We ran SevenNet-l3i5 (machine-learned potential) on Au2GaAlO4 (space group P-3m1) and found that its V/N is 12.0 A^3/atom.
We ran WC on cadmium zinc oxide (CdZnO$_2$) (space group #26) and found that its V/N is 13.7 A^3/atom.
We ran DFT-PBE on GeSb$_4$Se$_8$Sn (space group #8) (under uniaxial strain of +1.5% in the [100] direction) and found that its largest Sb–ligand distance in the first coordination shell is 3.459 Å and its mean strain normal to the load axis is -0.480 %.
We ran DFT-r2SCAN on titanium tungsten oxide (TiWO$_5$) (space group #38) ((001) plane strained biaxially by +2.4%, remaining dimensions unchanged) and found that its average nearest-neighbor distance is 1.910 Å, its shortest O–X distance (X in the first shell) is 1.814 Å and its largest O–ligand distance in the first coordination shell is 2.035 Å.
We ran AM05 on B8 BaO and found that its conduction-band effective mass is 0.51 m_0. Measurements on BaO (phase not stated) find an electron mass of 0.86 m_e (500 to 700 K, polaron, Hall mobility).
When AlO$_7$Si$_2$Y (space group #5) is calculated with SevenNet-l3i5 (machine-learned potential) (remark: without LO-TO splitting), the ω$_{max}$(Γ) is 960 cm⁻¹.
When zirconium titanium molybdenum silicide (ZrTi$_2$MoSi$_8$) (space group #21) is calculated with WC, the electronic density of states near the Fermi level (within about 0.4 eV) is 0.345 states/eV per atom.
We ran PET-OMAD-S (machine-learned potential) on AlAsInSb (space group #160) (under uniaxial strain of -1% in the [0001] direction) and found that its E$_{strained}$ − E$_{unstrained}$ is 0.742 meV atom⁻¹ and its uniaxial stress σ (positive in tension) is -0.816 GPa.
We ran DFT (LDA) on iridium nickel silicide (IrNi$_3$Si$_4$) (space group #6) and found that its electronic density of states near the Fermi level (within about 0.2 eV) is 0.269 states/eV per atom.
We ran DFT-HSE06 on a nanosheet of copper oxide (CuO) (remark: doubtful: this k-mesh is coarse for a metal) and found that its vacuum work function is 5.40 eV.
We ran DFT (LDA) on Cd8S7Se (space group P3m1) (+3% uniaxial strain along [1-100]) and found that its V/N is 24.5 A^3/atom.
We ran PBE+D3(BJ) on rhombohedral BiI$_3$ and found that its formation enthalpy is -0.79 eV/atom. As measured, it has a formation enthalpy of -0.39 eV/atom (AsI3 type, 298 K).
When GeSnTe$_2$ (space group #6) ((001) biaxial strain, ε = +2%) is calculated with DFT-PBE, the E$_{strained}$ − E$_{unstrained}$ is 5.829 meV atom⁻¹ and the average in-plane stress (σ$_{xx}$ + σ$_{yy}$)/2 (tensile > 0) is 1.478 GPa.
When HgNSbZr (space group #156) is calculated with DFT-PBEsol, the ⟨v$_F$⟩ is 2.631 10⁵ m/s.
When lonsdaleite (C) is calculated with DFT-r2SCAN, the V/N is 5.7 A^3/atom. When it is measured, the volume is 5.66 Å³/atom (diffraction).
We ran revTPSS on Mn3Sn (space group P63/mmc) (spins ferromagnetic) and found that its magnetic moment is 1.31 μ_B/atom.
We ran DFT-PBEsol on Ru2IrAg (space group C2/m) and found that its cell parameter a is 9.023 Å, its b-axis lattice constant is 2.712 Å, its lattice parameter c is 4.736 Å, its ρ$_{calc}$ is 14.60 g/cm³, its average nearest-neighbor distance is 2.646 Å and its conventional unit-cell parameter β is 99.61 degrees.
We ran DFT-PBEsol on In2AlP2As (space group Cm) (-1% uniaxial strain along [010]) and found that its largest Al–ligand distance in the first coordination shell is 2.452 Å and its mean strain normal to the load axis is 0.277 %.
When GeNi$_4$Sn (space group #187) (2.5 GPa) is calculated with DFT-PBEsol, the electronic density of states near the Fermi level (within about 0.2 eV) is 0.601 states/eV per atom.
When zirconium titanium silicide (ZrTiSi$_2$) (space group #187) is calculated with PET-OMAD-S (machine-learned potential), the bulk modulus is 123 GPa.
We ran DFT-r2SCAN on SrFe2ZrO6 (space group P4/mmm) (at 6 GPa) (remark: doubtful: the run may have ended in a false, metastable or unconverged electronic or spin state) and found that its electronic density of states near the Fermi level (within about 0.2 eV) is 0.398 states/eV per atom, its spin polarization ratio near the Fermi energy is -49.71 % and its maximum local spin moment is 2.056 μB.
We ran PET-OMAD-S+D3(BJ) (machine-learned potential) on tungsten sulfide (WS$_2$) (space group #194) ((0001) biaxial strain, ε = +0.8%) and found that its E$_{strained}$ − E$_{unstrained}$ is 2.109 meV atom⁻¹ and its average in-plane stress (σ$_{xx}$ + σ$_{yy}$)/2 (tensile > 0) is 2.521 GPa.
We ran AM05 on yttrium indium gallium oxide (Y$_2$InGaO$_6$) (space group #146) and found that its conduction-band effective mass is 0.35 m_0.
When NbAg (space group Cmmm) (on the lattice of MoAg) is calculated with optB88-vdW, the theoretical energy gap is 0.00 eV.
We ran WC on tungsten zirconium oxide (W$_3$ZrO$_8$) (space group #10) and found that its electronic density of states near the Fermi level (within about 0.4 eV) is 0.402 states/eV per atom.
When potassium silver gallium hydride (K$_2$AgGaH$_6$) (space group #225) is calculated with MACE-MPA-0 (machine-learned potential), the V/N is 12.4 A^3/atom.
When tantalum vanadium oxide (TaVO$_5$) (space group #31) ((100) biaxial strain, ε = +1.5%) is calculated with PET-OMat-S (machine-learned potential), the E$_{strained}$ − E$_{unstrained}$ is 4.275 meV atom⁻¹ and the average in-plane stress (σ$_{xx}$ + σ$_{yy}$)/2 (tensile > 0) is 3.214 GPa.
When Cu3In2GaO6 (space group P-3m1) is calculated with PBEsol+U, the theoretical energy gap is 0.77 eV.
When lanthanum scandium oxide (LaScO$_3$) (space group #12) is calculated with PW91 (remark: doubtful: it includes the strain energy of another functional's geometry), the formation enthalpy is -3.58 eV/atom.
We ran vdW-DF on MnTe (space group P63/mmc) (at 0.5 GPa) (remark: doubtful) and found that its electronic density of states near the Fermi level (within about 0.2 eV) is 0.201 states/eV per atom.
We ran DFT-r2SCAN on a nanosheet of gallium telluride (GaTe) and found that its minimum optical phonon frequency ω$_{min}$ at the Γ point (imaginary modes negative) is 46.72 cm⁻¹.
When rock-salt LaN (space group Fm-3m) is calculated with SevenNet-l3i5 (machine-learned potential), the longitudinal acoustic velocity (polycrystalline average) is 5.264 km s⁻¹, the speed of sound (shear waves, polycrystal) is 2.604 km s⁻¹ and the θ$_D$ from the mean sound velocity is 327.9 K. Measurements on LaN (Fm-3m) find a Debye temperature of 300 K (calorimetric).